Compound & Space group & Functional & Result & measured \\
\hline
LaCo2Si3 & Cmcm & r2SCAN & computed band gap 0.00 eV & - \\
AgMoO$_{2}$F$_{4}$ & P2/m & r2SCAN+U & ΔH$_{f}$ -1.85 eV/atom & - \\
elpasolite Cs$_{2}$NaVCl$_{6}$ & - & PBE & volume 29.0 A^3/atom & volume = 27.72 Å³/atom (296 K, diffraction) \\
LiNi(SO$_{4}$)F & P-1 & r2SCAN+U & total magnetic moment per atom 0.00 μB/atom & - \\